DFT results

compound & space group & case & theory & remark & result & observed \\
\hline
copper diphosphide (CuP$_{2}$) & P2$_{1}$/c, No. 14 & - & GGA-PBEsol & - & cell parameter a 5.743 Å; length of lattice vector b 4.763 Å; c-axis length 7.434 Å; unit cell parameter beta 112.84 degrees & a = 5.8, b = 4.806, c = 7.526 Å (X-ray diffraction, on the paper's own axes) \\
2H-tungsten diselenide & - & - & rev-vdW-DF2 & - & E$_{form}$ -0.55 eV atom⁻¹ & formation enthalpy -190 kJ/mol (at 298 K) \\
In$_{2}$HgTe$_{4}$ & I$\bar{4}$2m, No. 121 & - & PBE+D3 & - & E$_{form}$ -0.24 eV atom⁻¹ & - \\
NaLuS2 & R-3m & on the r2SCAN structure & DD-r2SCANH with spin-orbit coupling & - & calculated E$_{g}$ (direct) 4.99 eV & - \\
K3SbS4 & Cmc21 & - & PBEsol, harmonic, on the crystal relaxed again in that & - & highest Γ phonon frequency (with NAC) 378 cm^-1 & - \\
Ga$_{3}$Pr$_{3}$Ge$_{2}$O$_{10}$S$_{3}$ & P$\bar{6}$2c, No. 190 & - & rev-vdW-DF2 & - & cell parameter a 10.118 Å; c-axis length 7.411 Å & - \\
KSi$_{2}$P$_{3}$ & C2/c, No. 15 & - & GGA-PBEsol & - & E$_{form}$ -0.36 eV atom⁻¹ & - \\
MnBr2 & P-3m1 & - & BLYP & it relaxed far from the starting structure & cell parameter a 3.979 Å; c-axis length 11.332 Å & a = 3.869 Å (CdI2 type) \\
AgCs$_{2}$F$_{4}$ & Cmce, No. 64 & - & r2SCAN+rVV10 & - & cell volume per atom 20.6 Å^3/atom & AgCs2F4 (I4/mmm): volume 21.27 Å³/atom (diffraction) \\
chalcopyrite CuAlSe2 & I-42d & on the r2SCAN structure & r2SCANh & - & calculated E$_{g}$ (direct) 2.20 eV & band gap 2.67 eV (direct) \\
blue gold (In$_{2}$Au) & - & - & GGA-PBEsol & - & G (polycrystalline average) 21.6 GPa; isotropic modulus of elasticity E 58.6 GPa; aggregate Poisson's ratio 0.356; elastic stiffness constant C$_{11}$ 92.8 GPa; elastic stiffness constant C$_{12}$ 55.7 GPa; elastic stiffness constant C$_{13}$ 55.7 GPa & - \\
hcp chromium monohydride & - & - & revPBE & - & Cr spin magnetic moment m$_{s}$ 0.00 μB & - \\
tetragonal CsAuBr3 perovskite & I4/mmm & - & SCAN & - & calculated band gap E$_{g}$ 0.78 eV & band gap 1.6 eV (optical measurement) \\
beta-alumina (NaAl$_{11}$O$_{17}$) & - & - & r2SCANh & - & E$_{form}$ -3.26 eV atom⁻¹ & - \\
pseudo-hollandite Cr$_{5}$TlSe$_{8}$ & - & - & rVV10 & - & total magnetic moment per atom 0.21 μB/atom & - \\
potassium peroxide (K$_{2}$O$_{2}$) & Cmce, No. 64 & - & r2SCAN+D3 & - & E$_{form}$ -1.24 eV atom⁻¹ & formation enthalpy -494.1 kJ/mol (298.15 K) \\
B6O & R-3m & - & r2SCAN+D3 & - & cell parameter a 5.359 Å; c-axis length 12.236 Å & a = 5.367, c = 12.325 Å \\
rock-salt cesium fluoride & Fm$\bar{3}$m, No. 225 & - & r2SCAN+rVV10 & - & cell parameter a 5.949 Å & a = 6.014 Å (NaCl structure, 298 K) \\
SnMn$_{3}$ & P6$_{3}$/mmc, No. 194 & - & rev-vdW-DF2 & - & compression modulus 123 GPa & bulk modulus 64.5 GPa (hexagonal kagome, antiferromagnetic, single crystal, 300 K, resonant ultrasound spectroscopy) \\
Pb$_{2}$Pd & I4/mcm, No. 140 & - & r2SCAN+D3 & - & longitudinal wave velocity v$_{l}$ 2.95 km/s; shear sound velocity 1.32 km/s; θ$_{D}$ 155 K & Debye temperature 152 K (calorimetric, low-temperature specific heat) \\
barium tetratitanate (BaTi$_{4}$O$_{9}$) & Pmmn, No. 59 & - & HSEsol & - & calculated E$_{g}$ (direct) 4.76 eV & - \\
chalcopyrite magnesium silicon phosphide & - & at the r2SCAN geometry & an optimally tuned hybrid & - & calculated band gap E$_{g}$ 2.22 eV & band gap 2.34 eV (chalcopyrite, UV-vis-NIR transmittance) \\
spinel cobalt(II,III) oxide & - & - & optB86b-vdW & - & elastic stiffness constant C$_{33}$ 310 GPa; elastic stiffness constant C$_{44}$ 89.4 GPa; elastic stiffness constant C$_{66}$ 89.4 GPa & - \\
ZrCuCsS$_{3}$ & Cmcm, No. 63 & - & PBE+D3 & - & cell parameter a 3.741 Å; length of lattice vector b 15.292 Å; c-axis length 9.750 Å & a = 3.781 Å (single crystal, 293 K, single-crystal X-ray diffraction, on the paper's own axes) \\